Simulation summary

Formula; Symmetry; System; expt.; Theory; Remark; Calculated bandgap [eV]
Fe3N2; R-3c; spins 120° order; -; DFT-HSE06; doubtful; 0.4
LiGaGeSe4; I-4; -; -; GAM; -; 1.8
Nb-W-Mo-Co compound Nb₂WMoCo₈; P3m1, #156; -; -; DFT-r2SCAN; -; 0.0
AsGa₂N; R3m, #160; -0.8% biaxial strain parallel to (0001); -; DFT (LDA); -; 0.0
In3GaAl2Sb6; C222; -; -; DFT-HSE06; -; 0.8
CuSnSb (copper tin antimonide); P3m1, #156; -; -; DFT-HSE06; -; 0.0
BaCaMnO₄ (barium calcium manganese oxide); I4mm, #107; -; -; vdW-DF; -; 0.5
V₄GaB (vanadium gallium boride); P4/mcc, #124; -; -; DFT-PBEsol; -; 0.0
HfPdNi₂Si₄ (hafnium palladium nickel silicide); Pm, #6; -; -; DFT (LDA); -; 0.0
BGa₂N₃; Imm2, #44; 5 GPa; -; GW (G₀W₀@HSE06); -; 4.5
As₄Be₂GeSi; I4̄, #82; -; -; TASK; -; 1.2
RbKInP; P63mc; on the lattice of RbKNaP; -; DFT-HSE06; -; 0.6
In₂Ga₃Al₃P₈ (indium gallium aluminum phosphide); P3m1, #156; -; -; evGW0@r²SCAN; -; 2.0
Rh-Co compound Rh₃Co₁₃; Cmm2, #35; -1% biaxial strain parallel to (010); -; DFT-PBEsol; -; 0.0
Mo-Ni compound MoNi₅; P6̄2m, #189; -; -; DFT-HSE06; -; 0.0
C₂N₂S₂Sn; P1̄, #2; -; optical gap 3.37 eV (powder, diffuse reflectance); DD-r²SCANH; -; 3.7
MoSn₃S₈ (molybdenum tin sulfide); P3m1, #156; -; -; HSE12; -; 0.0
Co-Au-Al compound CoAuAl; F4̄3m, #216; -; -; DFT (LDA); not the ground state; 0.0
MgTl₂P₂ (magnesium thallium phosphide); P6₃/mmc, #194; -; -; AM05; -; 0.0
Na₂Se₄SiZn; I4̄, #82; 6 GPa; -; DFT-r2SCAN; -; 2.9
CSe₂; Cmce, #64; -; -; DFT-HSE06; -; 2.6
Cs₂O₃Se; P321, #150; -; -; HSEsol; -; 5.4
C₁₆H₈Br₈GaS₄Se₈; C2/c, #15; -0.5% axial strain in the [001] direction; -; HISS; -; 0.0
Ca-In-Sn compound CaInSn₄; Immm, #71; at the lattice parameters of SrInSn₄; -; DFT-r2SCAN; -; 0.0